Simulation summary

Formula & Symmetry & Method & Volume [Å³ per atom] & observed \\
\hline
ellisite (Tl₃AsS₃) & - & PBE & 29 & volume = 26.41 Å³/atom (diffraction) \\
tetragonal PtK₂H₄ & I4/mmm & PBEsol & 18 & - \\